DFT-PBEsol predicts that BaTi2HfO6 (P4/mmm) has a V/N of 11.6 A^3/atom.
SevenNet-l3i5 (machine-learned potential) gives Sn6PbSi3 (Cm) (-4.5% uniaxial strain along [100]) a V/N of 31.1 A^3/atom.
PET-OMat-S (machine-learned potential) predicts that rhombohedral HfTi₂V₂N₅ (R-3m) (-1.6% uniaxial strain parallel to [0001]) has a V/N of 9.7 A^3/atom.
DFT-PBEsol predicts that orthorhombic NaSrTa₂O₆ (Cmmm) has a V/N of 12.5 A^3/atom.
DFT-PBE predicts that monoclinic Pd₄GeSi₃ (Pm) (-1% uniaxial strain parallel to [100]) has a V/N of 15.4 A^3/atom.
DFT-PBE gives monoclinic Ti₂TaNbN₄ (P2/m) a V/N of 10.2 A^3/atom.
DFT-PBEsol gives rhombohedral ScBi₂FeO₆ (R3) ((0001) biaxial strain, ε = +1.5%) (remark: not the ground state) a V/N of 13.2 A^3/atom.
As measured, unstrained Ga (Cmce) has a volume of 19.47 Å³/atom (diffraction). DFT-PBE gives gallium-I ((100) biaxial strain, ε = -0.5%) (remark: doubtful: the k-mesh, or the interpolation on it, may be too coarse) a V/N of 20.3 A^3/atom.
DFT-PBE gives tetragonal Pb₂ZnS₂Te (I4mm) (at 4.5 GPa) a V/N of 26.4 A^3/atom.
In the lab, unstrained NiSi (Pnma) shows a volume of 12.09 Å³/atom (diffraction). GFN1-xTB (tight binding) gives MnP-type nickel monosilicide ((001) biaxial strain, ε = +0.8%) (remark: doubtful: it relaxed to a cell whose proportions differ from the given one's by over 8%) a V/N of 14.0 A^3/atom.
DFT (r2SCAN) gives SiGe (Pmma) a V/N of 21.4 A^3/atom.
DFT-PBEsol predicts that TiWGe (P-62m) (-0.5% biaxial strain in the (11-20) plane) has a V/N of 15.4 A^3/atom.
SevenNet-l3i5 (machine-learned potential) gives hexagonal TaW₄C₅ (P-6m2) ((0001) biaxial strain, ε = +4.5%) a V/N of 11.5 A^3/atom.
MACE-MPA-0 (machine-learned potential) gives rhombohedral Y₂CO (R-3m) a V/N of 15.6 A^3/atom.
SevenNet-l3i5 (machine-learned potential) predicts that orthorhombic Ta₂NbSi₆ (C222) ((001) biaxial strain, ε = +1%) has a V/N of 14.9 A^3/atom.
SevenNet-0 (machine-learned potential) predicts that orthorhombic CsRbSiBrI₅ (Imm2) has a V/N of 42.2 A^3/atom.